According to r2SCAN+rVV10, C40 TaSi2 (P6222) has a volume of 14 A^3/atom. When it is measured, the volume is 14.47 Å³/atom (diffraction).
According to r²SCAN, Mg4Rh7As6 (Im-3m) has a volume of 16 A^3/atom. As measured, it has a volume of 15.43 Å³/atom (diffraction).
At the r²SCAN level, Li3Y4Mg29 (P3m1) shows a volume of 24 A^3/atom.
At the r²SCAN level, Sc3SeS2 (Immm) shows a volume of 19 A^3/atom.
At the HSEsol level, In17TaSb6S36 (Pm) shows a volume of 23 A^3/atom.
At the r²SCAN level, BaFe2As2 (I4/mmm) shows a volume of 22 A^3/atom. Experimentally, it has a volume of 20.43 Å³/atom (293 K, diffraction).
At the r²SCAN level, SrCaBN2Cl (R3m) shows a volume of 19 A^3/atom.
At the r2SCAN+rVV10 level, Ca3AuI5 (P-3m1) shows a volume of 38 A^3/atom.
At the r²SCAN level, Sr2Si2H7 (P-3) shows a volume of 16 A^3/atom.
According to r2SCAN+rVV10, Cd6Zn(SH)S6Cl (Cm) has a volume of 24 A^3/atom.
According to r2SCAN+rVV10, potassium thiogallate (KGaS2) (I-42d) has a volume of 25 A^3/atom.
According to r2SCAN+rVV10, Ca16Si3Sb2Te7 (Pm) has a volume of 31 A^3/atom.